crystal  symmetry  case  functional  remark  average volume per atom [Å3/atom]  experimental value
TiPt9Cu2  P4/mmm  -  DFT-r2SCAN  -  15  -
ordered Mg₀.₂Zn₀.₈Se₀.₄Te₀.₆  C2/m  external pressure of 1.5 GPa  SevenNet-l3i5 (machine-learned potential)  -  22  -
C2H3AuClN  P21/m  -  r2SCAN+D3(BJ)  -  14  -
methane  I-43m  -  HSE06+D3  doubtful: two programs disagree under rev-vdW-DF2  9  -
HfTe  P6₃/mmc  -  DFT-r2SCAN  -  23  -
TiW₂TaSi₄  Pmm2  -  DFT-PBEsol  -  15  -
FePdP  P4/nmm  -  DFT-r2SCAN  -  13  -
KAlTe₂  P4₂/m  -1.5% biaxial strain parallel to (001)  SOGGA  -  45  -
SrMg₂Au₂Pb₂  R-3m  -  PET-MAD-S 1.6 (machine-learned potential)  -  25  -
Ag₈Tl  I4/mmm  -  DFT-PBEsol  -  17  -
TaNb2WCo8  P3m1  -  DFT-HSE06  -  12  -
Rb₂Ag₂SnSe₄  C222  -  DFT-HSE06  -  33  -
K₂AlF₆  P-3m1  external pressure of 10 GPa  WC  -  11  -
Ta₂SnS₄Se₂  P3m1  -  vdW-DF3-opt2  -  21  -
Sr₂MnTaO₆  Fm-3m  -  LDA+U  -  12  -
C₂H₉N₁₁O₈  C2/c  -  r2SCAN+D3(BJ)  -  9  volume = 9.15 Å³/atom (85 K, diffraction)
tantalum(V) oxide  C2/m  uniaxial strain ∥ [001]: +0.8%  DFT-HSE06  -  18  unstrained Ta2O5 (Pmmm): volume = 12.73 Å³/atom (diffraction)
TiSn₃S₈  P3m1  -  r2SCAN+D3(BJ)  -  22  -
TiSn₃SSe₇  P3m1  external pressure of 4 GPa  r2SCAN+D3(BJ)  -  23  -
pyrochlore indium digermanate  -  -1.5% biaxial strain parallel to (111)  DFT-PBEsol  -  10  unstrained In2Ge2O7 (C2/m): volume = 12.73 Å³/atom (300 K, diffraction)
ordered Cd₀.₃₇₅Zn₀.₆₂₅S₀.₇₅Te₀.₂₅  P3m1  -  DFT-PBEsol  -  23  -
Bi₃S₃Se₂  I4/mmm  -  DFT (LDA)  doubtful: this method may have relaxed the cell to another structure than the given one  24  -
Mg₂NiSe₄  Imma  -  PET-OMAD-S (machine-learned potential)  -  22  -
ordered Hf₀.₅Ti₀.₅Cr₂  Pmma  -  r2SCAN+rVV10  -  14  -
Ni2Cu7  P-31m  -  DFT-PBEsol  -  11  -
AgInGa₅  P4/mmm  -  DFT-PBEsol  -  20  -
rock salt indium(III) nitride  Fm-3m  -  PET-OMAD-S (machine-learned potential)  -  13  InN (P63mc): volume = 15.39 Å³/atom (diffraction)
Ag8Sn2Sb  C2/m  -  DFT-PBEsol  -  20  -
Mg₂ScAs₂  P-3m1  -  rVV10  -  21  -
Nb₂GeAs₃  P-4m2  -  DFT-HSE06  -  17  -
Cs₂InCrCl₆  Fm-3m  -  DFT-r2SCAN  not the ground state  30  -
1T-platinum(IV) sulfide  P-3m1  +3% biaxial strain parallel to (10-10)  rVV10  -  20  unstrained PtS2 (P-3m1): volume = 18.26 Å³/atom (diffraction)